Simulation summary

Ga4Se3S (P3m1), Hg substituting for Ga (site 2 of 8), 12.5% Hg
functional: DFT-LDA
remark: doubtful
net spin moment of the cell: 0.157 μB
largest spin moment on one atom: 0.064 μB

gallium monophosphide (GaP), (110)-oriented surface, 9.6 Å film
functional: r2SCAN meta-GGA
ionization potential: 5.56 eV
lab value: ionisation energy = 6.01 eV ((110) face)

TiTaAl4 (Amm2, #38), Ge atom occupying an Al lattice site (GeAl) (site 3 of 4), 1 in 24
functional: DFT-LDA
density of states within about 0.4 eV of the Fermi level: 0.464 states/eV per atom

WSiC2(11-20) slab (P6_3mc, #186), 4.6 Å film
functional: GGA-PBEsol
density of states within about 0.2 eV of the Fermi level: 0.325 states/eV per atom

Ga2AlAsSb2(010) slab (Imm2, #44), 6.4 Å film
functional: GGA-PBE
ionization potential: 4.73 eV

CeNi2GaAs(100) slab (I4mm, #107), 8.1 Å film
functional: r2SCAN meta-GGA
remark: doubtful: it includes the strain energy of another functional's geometry
surface energy: 1.40 J/m²

InGa7N8 (P3m1), neutral N vacancy (site 3 of 8), 48-atom cell, from the pure elements
functional: MACE-MPA-0 (machine-learned potential)
formation energy: 3.38 eV

LiC (Immm), P substituting for C, 1 in 16
functional: revPBE
remark: doubtful: it includes the strain energy of another functional's geometry
substitution energy: 1.41 eV

TiNbSi4(110) slab (F222, #22), 4.1 Å film
functional: DFT-LDA
work function: 4.39 eV

tistarite (dititanium trioxide), (0001)-oriented surface, 4.7 Å film
functional: AM05
work function: 3.17 eV
lab value: Ti2O3 (R-3c): work function = 3.9 eV (single crystal, (10-12) face, UHV cleaved)

Sb4SSeTe4 (Cm, #8)
functional: PBE+D3(BJ)
remark: doubtful: the gap is so narrow that the bands may be inverted
mean electron effective mass: 0.24 electron masses

SnGeO4 (Pmn21), (010) surface, 9.3 Å film
functional: HSE06@PBE
ionization potential: 9.48 eV

Cd3CoSeS3 (Amm2)
functional: GGA-PBE
largest spin moment on one atom: 2.355 μB
energy of mixing from Cd3CoS4 and Cd3CoSe4 in the Amm2 structure: 19.08 meV/atom

Co6NiPtSi8 (R3, #146)
functional: DFT-LDA
remark: doubtful: it includes the strain energy of another functional's geometry
energy of mixing from Co3PtSi4 and Co3NiSi4 in the R3 structure: 1.711 meV/atom

In3Ga2Al3P3N5 (Cm, #8)
functional: GGA-PBEsol
density: 4.827 g/cm³
mean distance to the nearest neighbour: 2.060 Å
lattice constant a: 23.18 Å
lattice constant b: 3.534 Å
lattice constant c: 6.132 Å
β of the conventional cell: 94.72 °

titanium disilicide (TiSi2), (001) surface slab, about 9 Å thick, with Ta for the outermost Ti
functional: PW91
density of states within about 0.2 eV of the Fermi level: 0.711 states/eV per atom